Compound & Space group & System & Functional & Maximum spin magnetic moment on a single atom [μB] & Elastic strain energy [meV/atom] & Shearing stress [GPa] & observed \\
\hline
NaNiO2 & P21/c & +1.5% shear strain between [100] and [010] & r²SCAN+rVV10 & 0.863 & 0.446 & 0.989 & unstrained NaNiO2 (monoclinic Jahn-Teller distorted layered structure, C2/m): ordered moment = 1 μB (powder, for Ni, neutron diffraction) \\